Zn2GeO4 (R-3), -2% uniaxial strain along [0001] / HSE06 / mean transverse normal strain: 0.623 %
hexagonal Al3Ga2PdLi3 (P-62m, hexagonal) / PBEsol / calculated energy band gap: 0.00 eV
monoclinic CuGeF4 (C2/c, monoclinic) / r2SCAN0 / calculated energy band gap: 4.88 eV
tetragonal NiPd2CoFe4 (I4/mmm, tetragonal) / LDA / orbital moment of the most magnetic element: 0.063 Bohr magnetons / ν_VRH: 0.305 / longitudinal acoustic velocity (polycrystalline average): 5.841 km/s / polycrystalline transverse sound velocity: 3.092 km/s / ΘD (elastic): 454.8 K
PdNi2Co2In (P3m1) / SevenNet-l3i5 (machine-learned potential) / atomic volume: 13.4 Å^3/atom
monoclinic NiFe3 (P2/m, monoclinic), [100] axis strained uniaxially by +2% / MEAM (force field) / elastic strain energy: 3.958 meV per atom / uniaxial stress σ (positive in tension): 5.310 GPa
MnPb4 (Fmmm), +1% biaxial strain in the (001) plane / PBEsol (remark: not the ground state) / atomic volume: 28.5 Å^3/atom
tetragonal CuFeMn8Ti10 (I4/mmm, tetragonal) / PBEsol (remark: without LO-TO splitting) / highest optical phonon frequency at Γ: 334 cm⁻¹
tetragonal Pd5Ti2Zr (P4mm, tetragonal) / PBEsol / average DOS within approximately ±0.4 eV of the Fermi level: 0.713 states/eV per atom / configurational energy (Imm2 ordering taken as zero): 9.732 meV per atom
tetragonal TeO2 (tellurium(IV) oxide) (P42/mbc, tetragonal) / LDA / calculated energy band gap: 3.45 eV; vs lab value: TeO2 (α, P41212): optical gap 3.75 eV
trigonal Pt2RuTiSi5 (P3m1, trigonal) / PBEsol (remark: doubtful: two programs disagree under PBEsol) / n(193 nm): 2.003
rhombohedral PdSrH6 (R-3m, rhombohedral) / DSH / strong-absorption edge at α = 10 × 10⁴ cm⁻¹: 4.022 eV / reflectance (589 nm): 14.90 % / n(589 nm): 2.258 / k at 589 nm: 0.000 / n(193 nm): 1.752 / k at 193 nm: 1.306
tetragonal PtFe5Mn2 (P4mm, tetragonal) / PBEsol / total magnetic moment per atom: 1.89 μB per atom
hexagonal PbCsCO3F (P-6m2, hexagonal) / PBEsol / bulk modulus B: 49 GPa
TiSeS4 (P2/m), -3.6% biaxial strain in the (100) plane / TASK / median of the optical transition energies: 3.059 eV
monoclinic C6HCl2N3O6 (C2, monoclinic), at 1.5 GPa / GW (G0W0@r2SCAN) / calculated energy band gap: 5.07 eV
BaNiSe2O8 (R-3) / PBEsol / atomic volume: 13.3 Å^3/atom
AgCrTe2 (Cm) / LDA (remark: not the ground state) / calculated energy band gap: 0.00 eV
CuLuTe2 (R-3m) / r2SCAN0 / calculated energy band gap: 2.11 eV
Mn2AlB2 MAB phase (Cmmm), +1.2% biaxial strain in the (001) plane / r2SCAN+rVV10 / average DOS within approximately ±0.2 eV of the Fermi level: 0.322 states/eV per atom / spin polarization around the Fermi energy: 55.16 % / largest single-site spin moment (m_max): 0.552 Bohr magnetons; vs lab value: unstrained Mn2AlB2 (Cmmm): ordered moment 0.71 μB (for Mn, 1.6 K, neutron powder diffraction)
tetragonal ZnMg2O3 (I4/mmm, tetragonal) / mBJ / directional harmonic mean hole mass ⟨1/mh*⟩⁻¹: 0.996 mₑ
TiRh7 (Fm-3m), +2% biaxial strain in the (110) plane / LDA (remark: doubtful: the k-mesh, or the interpolation on it, may be too coarse) / average DOS within approximately ±0.2 eV of the Fermi level: 0.947 states/eV per atom
tetragonal Co2CaAs2 (I4/mmm, tetragonal), in the YCo2As2 lattice / HSE06 / average DOS within approximately ±0.2 eV of the Fermi level: 0.284 states/eV per atom / spin polarization around the Fermi energy: 7.11 % / largest single-site spin moment (m_max): 1.011 Bohr magnetons; vs lab value: unstrained Co2CaAs2 (I4/mmm): ordered moment 0.37 μB (for Co, 10 K, saturation magnetisation)
MoReGaC (P-3m1) / r²SCAN / calculated energy band gap: 0.00 eV
monoclinic Zr2Hf2Se7Te (Pm, monoclinic), [100] axis strained uniaxially by +0.75% / HSE06+D3 / calculated minimum direct band gap: 0.493 eV / elastic strain energy: 0.458 meV per atom / uniaxial stress σ (positive in tension): 0.781 GPa
orthorhombic MnMg3O4 (Cmmm, orthorhombic) / PET-OMat-S (machine-learned potential) / Hill shear modulus: 96.61 GPa / Hill-averaged Young's modulus: 236.8 GPa / ν_VRH: 0.226 / longitudinal acoustic velocity (polycrystalline average): 8.326 km/s / polycrystalline transverse sound velocity: 4.956 km/s / ΘD (elastic): 755.1 K
Mg4Pt2PdAg (R-3m) / PET-OMat-S (machine-learned potential) / minimum optical phonon frequency ω_min at the Γ point (imaginary modes negative): 66.12 cm⁻¹
cubic TlBiF6 (Fm-3m, cubic), [001] axis strained uniaxially by -1.2% / PBEsol (remark: doubtful) / directional harmonic mean hole mass ⟨1/mh*⟩⁻¹: 0.703 mₑ
monoclinic CdMnMg2SeTe3 (Pm, monoclinic) / r2SCANh (remark: not the ground state) / total magnetic moment per atom: 0.62 μB per atom
orthorhombic Zn6Se4TeS (C222, orthorhombic) / PBEsol / E_f: -0.63 eV atom⁻¹
tetragonal InPt6Co (P4/mmm, tetragonal) / MACE-MPA-0 (machine-learned potential) (remark: not the ground state; without LO-TO splitting) / highest optical phonon frequency at Γ: 177 cm⁻¹
tetragonal AlCdZnRh4Ti (P4mm, tetragonal), ε = +3% along [001], all other strain components zero / r²SCAN / mean NN distance: 2.657 Å / min. Ti–1NN distance: 2.642 Å / maximum first-shell bond length around titanium: 3.305 Å